Simulation summary

compound  space group  theory  result  measured
tetragonal BiSn4In4  I4/mmm, #139  r2SCAN  N_5s(EF) of In in states/(eV·In atom) 0.13; N_5p(EF) of In in states/(eV·In atom) 0.27; N_5s(EF) of Sn in states/(eV·Sn atom) 0.081; N_5p(EF) of Sn in states/(eV·Sn atom) 0.38; N_6s(EF) of Bi in states/(eV·Bi atom) 0.040; N_6p(EF) of Bi in states/(eV·Bi atom) 0.49  -
tetragonal CuPtRhNb  I-4m2, #119  r2SCAN  4d orbital population per Nb atom (occupied states) 4.1; niobium 4d band centre (filled states only, Fermi level at zero) -3.23 eV; 4d orbital population per Rh atom (occupied states) 8.3; rhodium 4d band centre (filled states only, Fermi level at zero) -2.82 eV; 5d orbital population per Pt atom (occupied states) 8.9; platinum 5d band centre (filled states only, Fermi level at zero) -4.12 eV  -
U  Cmcm  r2SCAN  mean atomic volume 20 Å³/atom  volume = 20.75 Å³/atom (diffraction)
monoclinic AlHBr4  C2/c, #15  r2SCAN+rVV10  valence-band hole effective mass at an angle of 2° to a 1.0 m₀; hole mass 2° off the ab-plane normal 2.4 m₀; mh* along b 42 m₀  -
triclinic Ti2LiNaO4  P1, #1  HSE06  theoretical bandgap 1.7 eV  -
Ca4PtN  C2/c  r2SCAN  mean Bader basin volume V_Bader of Ca 17.4 Å³; mean Bader basin volume V_Bader of Pt 54.7 Å³; mean Bader basin volume V_Bader of N 23.6 Å³  -
tetragonal CuRb2Br5  I4mm, #107  r2SCAN+rVV10  mh* (ab plane) 1.5 m₀; effective hole mass along the crystallographic c axis 2.1 m₀  -
triclinic C10H9NO6Zn  P-1, #2  r2SCAN+rVV10  C24 7.5 GPa; C25 -3.2 GPa; C26 -6.4 GPa; C34 25.2 GPa; C35 7.0 GPa; C36 -2.0 GPa  -
Sr5Bi3O12  P-1  r2SCAN  C24 -11.3 GPa; C25 -5.0 GPa; C26 4.6 GPa; C34 -3.0 GPa; C35 10.1 GPa; C36 0.2 GPa  -
orthorhombic W2Nb  Fmmm, #69  r2SCAN  DOS(EF) (with SOC) 0.43 per eV per atom; SOC-corrected cohesive energy 7.23 eV atom⁻¹  -
monoclinic Sb3Te2S2  C2/m, #12  r2SCAN+rVV10  colour parameter L* 79; a* 5; b* coordinate in CIELAB colour space -4; chroma (C*ab) 7  -
rhombohedral GaS  R-3m, #166  r2SCAN+rVV10 shifted to the HSE06 gap  refractive index for 589 nm light polarised normal to the c axis 2.61; RI at 589 nm (along c) 2.63  GaS (P63/mmc): refractive index = 2.715 (at 633 nm); GaS (beta, hexagonal layered, P63/mmc): refractive index = 2.65 (single crystal, at 1000 nm, in the basal plane, 300 K, optical transmission and reflection)
Cu2Ta4O11  C2/c  r2SCAN  bulk modulus B 195 GPa  -
tetragonal ScCmO4  P4/mmm, #123  r2SCAN  shortest Sc–O distance 2.23 Å; closest curium–oxygen separation 2.27 Å  -
hexagonal GaRhPu  P-62m, #189  r2SCAN  Ga-site Vzz 2.34 ×10²¹ V/m²; asymmetry parameter of the electric field gradient at Ga 0.97; unsigned quadrupole coupling constant (QCC) of Ga 9.68 MHz; position of the highest-frequency peak in the gallium NQR spectrum 5.55 MHz  -
trigonal Nb2SrBa3O9  P-3m1, #164  r2SCAN  bandgap (r2SCAN, SOC not included) 3.46 eV  -
NiV2Se4  C2/m  r2SCAN  Ni-site Vzz 0.71 ×10²¹ V/m²; asymmetry parameter of the electric field gradient at Ni 0.91; unsigned quadrupole coupling constant (QCC) of Ni 2.79 MHz; position of the highest-frequency peak in the nickel NQR spectrum 1.57 MHz; V-site Vzz 2.13 ×10²¹ V/m²; asymmetry parameter of the electric field gradient at V 0.01  -
tetragonal YGeSe  P4/nmm, #129  r2SCAN  ε1 at 633 nm -1.8; Im(ε) at 633 nm 5.0  -
triclinic VBa4N4  P-1, #2  r2SCAN  me* at 13° from b 0.50 m₀; me* at 13° from [1−11] 0.97 m₀; me* at 19° from [10−1] 1.3 m₀  -
tetragonal VPd2O6  P42/mnm, #136  r2SCAN shifted to the HSE06 gap  zero-frequency electronic refractive index 3.80; high-frequency dielectric constant 14.5; optical constant n at 589 nm 3.82; Δn (long-wavelength limit) 0.220; birefringence at 589 nm 0.459; photon energy at which the direct absorption coefficient reaches 1 μm⁻¹ 1.42 eV  -
EuYNi2Ge4  Amm2  r2SCAN  Eu-site Vzz 5.91 ×10²¹ V/m²; asymmetry parameter of the electric field gradient at Eu 0.32; unsigned quadrupole coupling constant (QCC) of Eu 129 MHz; position of the highest-frequency peak in the europium NQR spectrum 38.0 MHz; Y-site Vzz 2.28 ×10²¹ V/m²; asymmetry parameter of the electric field gradient at Y 0.72  -
cubic La3CaSb4  Pm-3m, #221  r2SCAN+rVV10  mean atomic volume 34 Å³/atom  -
monoclinic Ni8V2As  C2/m, #12  r2SCAN  shortest V–Ni distance 2.42 Å; minimum Ni–Ni interatomic distance 2.45 Å; shortest Ni–As distance 2.46 Å  -
CaLaPtGe2  C2/m  r2SCAN  Drude plasma frequency 2.56 eV; rms electron group velocity at EF 3.71 ×10⁵ m/s; ρ0λ product 30.0 ×10⁻¹⁶ Ω m²; minimum plasma frequency 1.61 eV; maximum plasma energy ħω_p 3.40 eV; ρ0λ along the best axis 18.3 ×10⁻¹⁶ Ω m²  -
hexagonal Ga6Pd4Sr  P-6m2, #187  r2SCAN  Drude plasma frequency 5.12 eV; rms electron group velocity at EF 7.82 ×10⁵ m/s; ρ0λ product 15.4 ×10⁻¹⁶ Ω m²; minimum plasma frequency 4.01 eV; maximum plasma energy ħω_p 6.83 eV; ρ0λ along the best axis 9.40 ×10⁻¹⁶ Ω m²  -
orthorhombic AuNdAs2  Pnma, #62  r2SCAN  free-carrier plasma energy without interband screening 2.31 eV; smallest principal value of unscreened ħω_p 1.03 eV; lowest-energy plasmon 14.46 eV; solar absorptivity of the opaque material 51 %; daylight transmission at 10 nm thickness 20 %; hyperbolic spectral bandwidth Δ(ħω) 0.05 eV  -
hexagonal Sn2Co3Y  P6/mmm, #191  r2SCAN with spin–orbit coupling  local orbital moment on Co for spin quantisation along the c axis 0.089 Bohr magnetons; mL(Co) with spins along the a direction 0.075 Bohr magnetons  -
Ba2Zn15In2  R-3m  r2SCAN  free-carrier plasma energy without interband screening 3.56 eV; smallest principal value of unscreened ħω_p 3.48 eV; lowest-energy plasmon 11.35 eV; −Re(ε)/Im(ε) at a wavelength of 633 nm 0.51; solar absorptivity of the opaque material 27 %; daylight transmission at 10 nm thickness 11 %  -
C11H19NO4  P1  r2SCAN+rVV10  mean Bader basin volume V_Bader of C 7.6 Å³; mean Bader basin volume V_Bader of H 6.3 Å³; mean Bader basin volume V_Bader of O 16.6 Å³; mean Bader basin volume V_Bader of N 11.1 Å³  -
tetragonal Bi2Sr2Ba2Se  I4/mmm, #139  r2SCAN+rVV10  bulk modulus B 31 GPa  -
orthorhombic In4Pd2MgCa  Amm2, #38  r2SCAN  imaginary part of the interband dielectric function at 0.5 eV 57; imaginary part of the interband dielectric function at 0.75 eV 49; imaginary part of the interband dielectric function at 1 eV 35; imaginary part of the interband dielectric function at 1.25 eV 30; imaginary part of the interband dielectric function at 1.5 eV 26; imaginary part of the interband dielectric function at 2 eV 17  -
monoclinic RuNb3Ta6  P21/m, #11  r2SCAN  5d orbital population per Ta atom (occupied states) 3.9; tantalum 5d band centre (filled states only, Fermi level at zero) -1.90 eV; 4d orbital population per Nb atom (occupied states) 4.3; niobium 4d band centre (filled states only, Fermi level at zero) -1.78 eV; 4d orbital population per Ru atom (occupied states) 7.3; ruthenium 4d band centre (filled states only, Fermi level at zero) -2.93 eV  -